Calculated properties

Formula; Space group; Case; Functional; Result; measured
NbVGa6; C2/m; +2.25% shear strain between [100] and [010]; MACE-MPA-0 (machine-learned potential); "E_strain 1.911 meV atom⁻¹; shear stress τ 1.774 GPa"; -
selenium; P3_121; -; PBE+D3; calculated bandgap energy 0.50 eV; band gap = 1.79 eV (hexagonal, polycrystal, 298 K, indirect, from fit to absorption edge, photovoltaic absorption edge)
Ge2SiC; P3m1; biaxial ε∥ = -1.5%, (0001) plane; DFT-PBE; "Fermi velocity averaged over the Fermi surface 4.633 10⁵ m/s; E_strain 4.863 meV atom⁻¹; mean biaxial stress (tension positive) -2.886 GPa"; -
elpasolite cesium silver bismuth bromide; -; -; PET-OMat-S (machine-learned potential); average volume per atom 37.8 Å3/atom; -
delafossite CuRhO2; R-3m; biaxial ε∥ = -1.5%, (0001) plane; SevenNet-0 (machine-learned potential); average volume per atom 12.0 Å3/atom; unstrained CuRhO2 (R-3m): volume = 11.71 Å³/atom (diffraction)
titanium(III) oxide; R-3m; pressure: 3 GPa; DFT-PBE; volume change -14.68 %; -
ordered Mg0.125Zn0.875O; Pm; -1% strain applied along the [001] axis; DFT-PBE; "cell length a 5.291 Å; b-axis length 3.300 Å; unit cell dimension c 11.24 Å; calculated density 5.159 g/cc; average distance from each atom to its closest neighbor 1.993 Å; minimum first-shell coordination distance d_min of O 1.979 Å"; -
c-boron nitride; -; -2.4% strain applied along the [110] axis; MACE-MPA-0+D3(BJ) (machine-learned potential); "E_strain 7.454 meV atom⁻¹; longitudinal stress in uniaxial tension (+) or compression (−) -17.05 GPa"; -